{"compound": "wurtzite InN", "space_group": "P6₃mc", "method": "DFT-PBEsol", "single-crystal elastic constant C44 [GPa]": 47.80, "νH": 0.324, "hardness (Vickers, empirical estimate) [GPa]": 8.146, "speed of sound (longitudinal, polycrystalline) [km/s]": 5.476, "transverse elastic wave velocity in the polycrystal [km/s]": 2.796, "elastic Debye temperature θD [K]": 374.1, "experimental value": "Knoop hardness = 1140 kgf/mm² (wurtzite), Debye temperature = 660 K (calorimetric, fit over narrow temperature range, heat capacity Debye fit); InN (P63mc): C44 = 55 GPa (film, grazing-incidence inelastic x-ray scattering)"}
{"compound": "B2 AuZn", "system": "+1.6% biaxial strain in the (001) plane, other dimensions held", "method": "PBE+SOC", "N(E) within ~0.2 eV of EF [states/eV per atom]": 0.233, "mean Fermi velocity ⟨vF⟩ [10⁵ m/s]": 14.53}
{"compound": "LaAg", "space_group": "R3̄m", "method": "PET-OMAD-S (machine-learned potential)", "average volume per atom [Å3/atom]": 27, "experimental value": "LaAg (Pm-3m): volume = 26.58 Å³/atom (diffraction)"}
{"compound": "sphalerite-type CdTe", "system": "at 4 GPa", "method": "DFT-PBE", "harmonic mean of the directional hole effective masses [m_0]": 0.167, "experimental value": "CdTe (zincblende, F-43m) at ambient pressure: hole mass = 0.66 m_e"}
{"compound": "hexagonal CsCdBr₃", "method": "DFT-PBEsol", "average volume per atom [Å3/atom]": 34, "experimental value": "CsCdBr3 (P63mc): volume = 34.87 Å³/atom (293 K, diffraction)"}
{"compound": "ordered Ta₀.₅Nb₀.₅Ag", "space_group": "P4/mmm", "method": "DFT (r2SCAN)", "remark": "without LO-TO splitting", "highest Γ-point phonon frequency [cm^-1]": 194}
{"compound": "zinc-blende ZnS", "space_group": "F-43m", "method": "DFT-PBEsol", "polycrystalline shear modulus in the Voigt-Reuss-Hill approximation [GPa]": 34.55, "isotropic Young's modulus in the Voigt–Reuss–Hill (VRH) scheme [GPa]": 90.60, "single-crystal elastic constant C11 [GPa]": 107.8, "single-crystal elastic constant C12 [GPa]": 66.07, "single-crystal elastic constant C44 [GPa]": 48.40, "experimental value": "shear modulus = 31.8 GPa (β, polycrystal), Young's modulus = 74.5 GPa (Cleartran grade), C11 = 104.6 GPa (cubic, 293 K), C12 = 65 GPa (cubic, single crystal), C44 = 44.8 GPa (zincblende)"}
{"compound": "MoTaNbC₃", "space_group": "I4mm", "method": "DFT-PBEsol", "single-crystal elastic constant C33 [GPa]": 738.1, "single-crystal elastic constant C44 [GPa]": 156.0, "direction-averaged Drude plasma frequency [eV]": 6.211, "basal-plane Drude plasma energy ħω_p [eV]": 7.142, "intraband plasma frequency ωp (E ∥ c) [eV]": 3.704, "direction-averaged resistivity scaling figure of merit (ρ0λ) [10⁻¹⁶ Ω m²]": 8.553}
{"compound": "half-Heusler ScNiSb", "space_group": "F4̄3m", "system": "+1.5% biaxial strain in the (001) plane", "method": "PET-OMAD-S+D3(BJ) (machine-learned potential)", "average volume per atom [Å3/atom]": 18}
{"compound": "zinc-blende GaP", "space_group": "F-43m", "system": "-2.4% biaxial strain in the (001) plane", "method": "GFN1-xTB (tight binding)", "average volume per atom [Å3/atom]": 22, "experimental value": "unstrained GaP (F-43m): volume = 20.24 Å³/atom (diffraction)"}
{"compound": "ScAuGe", "space_group": "F4̄3m", "system": "on the lattice of ScAuSn", "method": "hybrid DFT (HSE06)", "theoretical Eg [eV]": 0.5}
{"compound": "cubic diamond (C)", "system": "at 4 GPa", "method": "DFT-PBEsol", "theoretical Eg^dir [eV]": 5.593, "experimental value": "C (diamond, Fd-3m) at ambient pressure: smallest direct gap = 7.3 eV (298 K)"}
{"compound": "fluorite-type BaCl₂", "method": "DFT-PBEsol", "remark": "doubtful", "mean linear expansion coefficient α at 300 K [×10⁻⁶ K⁻¹]": 21.81}
{"compound": "antifluorite Li₂Se", "system": "+1% biaxial strain in the (001) plane", "method": "SevenNet-0 (machine-learned potential)", "average volume per atom [Å3/atom]": 19, "experimental value": "unstrained Li2Se (Fm-3m): volume = 18.05 Å³/atom (diffraction)"}
{"compound": "ZrHg3", "space_group": "Pm-3m", "method": "DFT-PBEsol", "remark": "without LO-TO splitting", "highest Γ-point phonon frequency [cm^-1]": 136}
{"compound": "ZrSiC₂", "space_group": "R3m", "method": "DFT-PBE", "lowest optical phonon frequency at Γ (imaginary shown as negative) [cm^-1]": 136.2}
{"compound": "Zn₄SO₃", "space_group": "P4̄3m", "method": "DFT (LDA)", "enthalpy of mixing ΔH_mix from the F4̄3m end members ZnS and ZnO [meV/atom]": 77.77}
{"compound": "BaAlSi", "space_group": "P6̄m2", "system": "on the lattice of BaAlGe", "method": "DFT-PBEsol", "avg. NN distance rNN [angstrom]": 2.855, "mean distance d_avg of the 3 nearest atoms from the Si site [angstrom]": 2.502}
{"compound": "InAlP2", "space_group": "P-4m2", "method": "DFT-PBEsol", "average volume per atom [Å3/atom]": 23}
{"compound": "MgGeP₂", "space_group": "I4̄2d", "method": "PET-OMAD-S+D3(BJ) (machine-learned potential)", "formation enthalpy [eV/atom]": -0.3}
{"compound": "Föppl-structure LiO", "system": "at 1.5 GPa", "method": "GW (G0W0 from PBE)", "theoretical Eg [eV]": 5.3, "experimental value": "LiO (P63/mmc) at ambient pressure: optical gap = 3.0 eV (powder, 295 K, UV/Vis diffuse reflectance)"}
{"compound": "PdSe", "space_group": "P6₃/mmc", "method": "DFT-PBEsol", "N(E) within ~0.2 eV of EF [states/eV per atom]": 0.471, "mean Fermi velocity ⟨vF⟩ [10⁵ m/s]": 4.705, "direction-averaged Drude plasma frequency [eV]": 5.082, "basal-plane Drude plasma energy ħω_p [eV]": 4.445, "intraband plasma frequency ωp (E ∥ c) [eV]": 6.162, "direction-averaged resistivity scaling figure of merit (ρ0λ) [10⁻¹⁶ Ω m²]": 12.22}
{"compound": "CsCl-type ScMg", "method": "DFT-PBEsol", "N(E) within ~0.2 eV of EF [states/eV per atom]": 1.219, "mean Fermi velocity ⟨vF⟩ [10⁵ m/s]": 3.091, "polycrystalline shear modulus in the Voigt-Reuss-Hill approximation [GPa]": 29.98, "isotropic Young's modulus in the Voigt–Reuss–Hill (VRH) scheme [GPa]": 75.38, "single-crystal elastic constant C11 [GPa]": 66.77, "single-crystal elastic constant C12 [GPa]": 44.20}
{"compound": "ordered Sc₀.₅Ga₀.₅N", "space_group": "R3̄m", "method": "DFT-PBEsol", "lattice parameter along the a axis [angstrom]": 3.109, "lattice constant c [angstrom]": 14.77, "calculated density [g/cm^3]": 5.750, "avg. NN distance rNN [angstrom]": 2.163, "shortest Sc–neighbor distance in the first coordination shell [angstrom]": 2.203, "longest Sc bond length in the first coordination shell [angstrom]": 2.203}